Calculated properties

ilmenite-type lithium tantalate, neutral Li vacancy defect, 40-atom host supercell
functional: DFT (PBEsol)
net spin magnetic moment per cell: 0.999 Bohr magnetons
largest atomic spin magnetic moment: 0.063 Bohr magnetons

Ti, (0001) film, about 12 Å thick
functional: DFT (PBEsol)
calculated bandgap energy: 0.00 eV

tetragonal silicon disulfide (110) (I-42d, tetragonal), film thickness 9.5 Å
functional: PBE+D3
ionization energy: 6.74 eV

cubic PtIn₂ (Fm-3m, cubic), Zn substituting for In, 1-in-16 replacement
functional: DFT (PBEsol)
energy of substitution: 0.43 eV

InGaN2 (R3m), (11-20) surface, 5.0 Å film
functional: DFT (PBEsol)
calculated bandgap energy: 0.59 eV
experimental value: In0.5Ga0.5N (alloy, wurtzite, P63mc): band gap = 1.75 eV (film, 295 K, optical absorption)

Au (Im-3m), Ta substituting for Au, 1 in 32
functional: DFT (PBEsol)
unit cell dimension a: 3.260 Å
average nearest-neighbor distance at the 8-coordinate dopant site: 2.804 Å
per-atom volume change ΔV/V0: -0.155 %

rhombohedral thallium bismuth telluride (10-10) (R-3m, rhombohedral), film thickness 7.9 Å
functional: r2SCAN meta-GGA
ionization energy: 4.56 eV

rhombohedral ordered Ba₀.₅Ca₀.₅F₂ (R-3m, rhombohedral)
functional: HSE06 hybrid DFT
calculated bandgap energy: 8.56 eV

CrSBr (Pmmn), sheet, 2 layers
functional: rev-vdW-DF2
calculated bandgap energy: 0.34 eV
experimental value: CrSBr (Pmmn): optical gap = 1.33 eV (film, 3 layers, 4 K, micro-photoluminescence)

rhombohedral Zr₄WC₅ (R-3m, rhombohedral)
functional: r2SCAN meta-GGA
electronic DOS in a window of about ±0.4 eV centered on the Fermi energy: 0.207 states/eV per atom

orthorhombic ordered In₀.₆Ga₀.₄As₀.₈Sb₀.₂ (100) (Imm2, orthorhombic), film thickness 4.2 Å
functional: DFT (PBE)
electron affinity: 3.78 eV

orthorhombic ordered Hf₀.₅Ti₀.₅NiSn (Pmn2₁, orthorhombic)
functional: DFT (PBE)
orientationally averaged effective hole mass (harmonic average): 0.740 m0
Hill shear modulus: 72.11 GPa
Hill Young's modulus EH: 181.4 GPa
Hill-averaged Poisson ratio: 0.258
longitudinal wave velocity of the polycrystalline aggregate: 5.027 km/s